DFT results

CHGNet 0.3.0 (machine-learned potential) gives Li4NbO4 [I4/m] a volume of 11.1 Å³/atom.
r²SCAN predicts that Cs2AgInBr3Cl3 [Cmcm] has an electron effective mass m* of 0.29 m₀.
GW (G0W0 from PBE) predicts that Al2PAs [P-4m2] (on the lattice of Ga2PAs) has a computed energy gap of 1.88 eV.
GGA-PBEsol gives In2Al3NP4 [Cm] (+2% biaxial strain in the (010) plane) a lattice parameter a of 13.16 Å, a lattice parameter b of 3.742 Å, a cell parameter along the c axis of 9.644 Å, a D_calc of 3.654 g/cc, a mean distance to the closest neighbouring atom of 2.279 Å and a shortest N nearest-neighbour distance of 2.061 Å.
GGA-PBEsol predicts that SrHf7 [Pmm2] (+0.75% biaxial strain in the (001) plane) has a computed energy gap of 0.00 eV.
As measured, CuInSe2 (I-42d) has a volume of 24.29 Å³/atom (diffraction). r²SCAN predicts that chalcopyrite CuInSe2 [I-42d] has a volume of 24.6 Å³/atom.
GGA-PBEsol predicts that CuAuSn8 [C222] has a formation energy of -0.07 eV/atom.
rVV10 gives GeGa2Te4 [R-3m] (remark: without LO-TO splitting) a maximum zone-center phonon frequency (no LO-TO splitting) of 167 1/cm.
r²SCAN gives Ba2SrTi3O9 [P4/mmm] an electron effective mass m* of 0.63 m₀.
Measurements on unstrained IrMnSb (C1_b half-Heusler, F-43m) find a saturation moment per atom of 1.27 μB. PBEsol+SOC gives IrMnSb [F-43m] (on the lattice of NiMnSb) a magnetic moment per atom of 1.00 Bohr magnetons per atom.
MACE-MPA-0+D3(BJ) (machine-learned potential) gives Rb2PtCl4 [P4/mmm] (+3% uniaxial strain along [110], other dimensions held) a strain-induced change in total energy of 1.900 meV/atom and a uniaxial stress σ (positive in tension) of 0.611 GPa.
GGA-PBEsol predicts that CoRuSi2 [P4mm] has a DOS within ~0.2 eV of E_F of 0.653 states/eV per atom and an average electron speed at the Fermi level of 2.560 10⁵ m/s.
In experiments on Li (Fm-3m), the volume is 21.35 Å³/atom (diffraction). GGA-PBEsol predicts that face-centered cubic Li has a volume of 20.1 Å³/atom.
LDA predicts that NbMoS4 [P2/m] (at 1 GPa) has a DOS within ~0.2 eV of E_F of 0.531 states/eV per atom.
PBE+D3(BJ) gives AgRu3 [Pm-3m] a bulk modulus of 249 GPa.
GFN1-xTB (tight binding) predicts that Ga5AlP6 [Cm] has a volume of 22.3 Å³/atom.
rVV10 gives NbWTe4 [P-6m2] a bulk modulus of 39 GPa.
In experiments on Rb2Se (Fm-3m), a = 8.019 Å (diffraction) and the density is 3.22 g/cm³. r²SCAN gives antifluorite Rb2Se [Fm-3m] a lattice parameter a of 8.052 Å, a D_calc of 3.179 g/cc and a mean distance to the closest neighbouring atom of 3.487 Å.
GGA-PBE gives Zn3Se2Te [P-3m1] a DOS within ~0.2 eV of E_F of 0.264 states/eV per atom.
WC predicts that TiCoGa5 [P4/mmm] has a DOS within ~0.2 eV of E_F of 0.428 states/eV per atom.
GGA-PBEsol predicts that ZrS2 [Pca21] has a lowest zone-centre optic mode frequency (negative when imaginary) of 86.06 1/cm.
SevenNet-l3i5 (machine-learned potential) predicts that InGa4As5 [I-4m2] (-2% biaxial strain in the (110) plane) has a strain-induced change in total energy of 5.367 meV/atom and an average in-plane stress (tensile positive) of -1.737 GPa.
PBE0@PBE gives ZrGeTe4 [Cmc21] (-3.6% uniaxial strain along [001]) a computed minimum direct energy gap of 1.530 eV.
GGA-PBEsol predicts that Sn4S7Se [R3m] (+2.4% uniaxial strain along [11-20]) has a cell parameter along the c axis of 17.83 Å, a D_calc of 4.518 g/cc, a mean distance to the closest neighbouring atom of 2.576 Å, a shortest Se nearest-neighbour distance of 2.684 Å, a maximum first-shell Se–neighbour separation r_max of 2.707 Å and an average Poisson strain of -0.538 %.
r²SCAN gives AlGaSb2 [P-4m2] a computed energy gap of 0.79 eV.
GGA-PBE predicts that NiAl2 [C2/m] (-2.25% biaxial strain in the (001) plane, other dimensions held) has a DOS within ~0.2 eV of E_F of 0.332 states/eV per atom.
Measurements on unstrained HfFe2 (Fd-3m) find a saturation moment per atom of 1.12 μB (4.2 K, saturation magnetization). SCAN predicts that C14 HfFe2 [P63/mmc] (on the lattice of TiFe2) has a magnetic moment per atom of 1.10 Bohr magnetons per atom.
PET-OMat-S (machine-learned potential) predicts that Ga3P2As [Cc] has a volume of 21.8 Å³/atom.
LDA gives LiCaIn2 [F-43m] a DOS within ~0.2 eV of E_F of 0.556 states/eV per atom and an average electron speed at the Fermi level of 5.785 10⁵ m/s.
PBE+D3(BJ) gives Mg2NbTe2 [P63/mmc] a computed energy gap of 0.00 eV.
GGA-PBE gives Sc5InN6 [Cmmm] (+1% biaxial strain in the (100) plane) a volume of 12.0 Å³/atom.
PBE+D3(BJ) predicts that BiTeCl [P63mc] (+3% biaxial strain in the (0001) plane) has a lowest zone-centre optic mode frequency (negative when imaginary) of 18.81 1/cm.